First-principles data

- Mg2Rh5B2Ge (space group P4/mbm), Ga substituting for Ge, 1 in 4: PET-OMAD-S (machine-learned potential) ΔE_sub -0.21 eV
- β-magnesium silver antimonide: HISS calculated energy band gap 0.00 eV [experiment: MgAgSb (I-4c2): band gap = 0.16 eV (estimate from experiment)]